Calculated properties

With PET-MAD-S 1.6 (machine-learned potential), we obtain for B1 CaS a mean phonon thermal conductivity κ$_{ph}$ at a temperature of 300 K of 24.33 W/m·K and an average κ$_L$ at 300 K (isotopically pure) of 26.13 W/m·K.

Calculations on trigonal AlGaP$_2$ in P3m1, trigonal with PET-OMat-S (machine-learned potential) yield a mean phonon thermal conductivity κ$_{ph}$ at a temperature of 300 K of 47.48 W/m·K, a κ$_L$ perpendicular to c at 300 K of 51.24 W/m·K, a c-axis lattice thermal conductivity at 300 K of 39.96 W/m·K and an average κ$_L$ at 300 K (isotopically pure) of 48.47 W/m·K.

Calculations on tetragonal HgCd$_2$S$_3$ in I-4m2, tetragonal with PET-MAD-S 1.6 (machine-learned potential) yield a mean phonon thermal conductivity κ$_{ph}$ at a temperature of 300 K of 1.199 W/m·K, a κ$_L$ perpendicular to c at 300 K of 1.412 W/m·K and an average κ$_L$ at 300 K (isotopically pure) of 1.212 W/m·K.

With PET-OMat-S (machine-learned potential), we obtain for wurtzite MgSe in P63mc (at 1.5 GPa) a mean phonon thermal conductivity κ$_{ph}$ at a temperature of 300 K of 16.51 W/m·K, a κ$_L$ perpendicular to c at 300 K of 15.54 W/m·K, a c-axis lattice thermal conductivity at 300 K of 18.45 W/m·K and an average κ$_L$ at 300 K (isotopically pure) of 17.64 W/m·K.

With PET-OMAD-S+D3(BJ) (machine-learned potential), we obtain for zincblende ZnS (pressurized to 1.5 GPa) a mean phonon thermal conductivity κ$_{ph}$ at a temperature of 300 K of 45.15 W/m·K and an average κ$_L$ at 300 K (isotopically pure) of 53.64 W/m·K. Measurements on ZnS (zincblende, F-43m) at ambient pressure find a thermal conductivity of 0.26 W/(cm K) (300 K).

With PET-MAD-S 1.6 (machine-learned potential), we obtain for rocksalt MgS in Fm-3m, cubic (pressurized to 10 GPa) a mean phonon thermal conductivity κ$_{ph}$ at a temperature of 300 K of 45.02 W/m·K and an average κ$_L$ at 300 K (isotopically pure) of 49.33 W/m·K.

With DFT-PBEsol, we obtain for c-BAs (pressurized to 2.5 GPa) a mean phonon thermal conductivity κ$_{ph}$ at a temperature of 300 K of 1204 W/m·K and an average κ$_L$ at 300 K (isotopically pure) of 1378 W/m·K. When BAs (F-43m) at ambient pressure is measured, the thermal conductivity is 1000 W/(m K).

Calculations on alpha-quartz SiO$_2$ with PET-OMat-S (machine-learned potential) yield a mean phonon thermal conductivity κ$_{ph}$ at a temperature of 300 K of 5.593 W/m·K, a κ$_L$ perpendicular to c at 300 K of 4.433 W/m·K, a c-axis lattice thermal conductivity at 300 K of 7.912 W/m·K and an average κ$_L$ at 300 K (isotopically pure) of 5.605 W/m·K. In experiments on it, the thermal conductivity is 8.8 W/(m K) (quartz, soil mineral component), the thermal conductivity is 6.21 W/(m K) (in the basal plane, 300 K, TPRC recommended value from measurements) and the thermal conductivity is 11.1 W/(m K) (quartz, single crystal, along c, 311 K, high vacuum apparatus).

With PET-OMat-S (machine-learned potential), we obtain for zinc-blende GaP in F-43m a mean phonon thermal conductivity κ$_{ph}$ at a temperature of 300 K of 96.73 W/m·K and an average κ$_L$ at 300 K (isotopically pure) of 106.3 W/m·K. Experimentally, GaP (F-43m) has a thermal conductivity of 75.2 W/(m K) (300 K).

Calculations on AlN with PET-OMat-S (machine-learned potential) yield a mean phonon thermal conductivity κ$_{ph}$ at a temperature of 300 K of 267.7 W/m·K, a κ$_L$ perpendicular to c at 300 K of 274.9 W/m·K, a c-axis lattice thermal conductivity at 300 K of 253.2 W/m·K and an average κ$_L$ at 300 K (isotopically pure) of 268.0 W/m·K. Measurements on it find a thermal conductivity of 2.5 W/(cm K), or 250 W/(m K) (single crystal, 300 K, grown by sublimation), a thermal conductivity of 2.85 W/(cm K) (wurtzite, 300 K, highest measured value) and a thermal conductivity of 285 W/(m K) (hexagonal).

Calculations on zincblende BeS in F-43m, cubic with DFT-PBEsol yield a mean phonon thermal conductivity κ$_{ph}$ at a temperature of 300 K of 183.3 W/m·K and an average κ$_L$ at 300 K (isotopically pure) of 203.1 W/m·K.

With DFT-PBEsol, we obtain for tetragonal CaSrO$_2$ in P4/mmm, tetragonal a mean phonon thermal conductivity κ$_{ph}$ at a temperature of 300 K of 5.790 W/m·K, a κ$_L$ perpendicular to c at 300 K of 5.944 W/m·K, a c-axis lattice thermal conductivity at 300 K of 5.482 W/m·K and an average κ$_L$ at 300 K (isotopically pure) of 5.810 W/m·K.

With PET-OMat-S (machine-learned potential), we obtain for B2PSb in P-4m2 (at 6 GPa) a mean phonon thermal conductivity κ$_{ph}$ at a temperature of 300 K of 234.8 W/m·K, a κ$_L$ perpendicular to c at 300 K of 260.9 W/m·K, a c-axis lattice thermal conductivity at 300 K of 182.6 W/m·K and an average κ$_L$ at 300 K (isotopically pure) of 305.9 W/m·K.

With PET-OMAD-S+D3(BJ) (machine-learned potential), we obtain for rocksalt ZnO in Fm-3m, cubic a mean phonon thermal conductivity κ$_{ph}$ at a temperature of 300 K of 9.709 W/m·K and an average κ$_L$ at 300 K (isotopically pure) of 9.857 W/m·K. When ZnO (wurtzite, P63mc) is measured, the thermal conductivity is 54 W/(m K) (approximate value).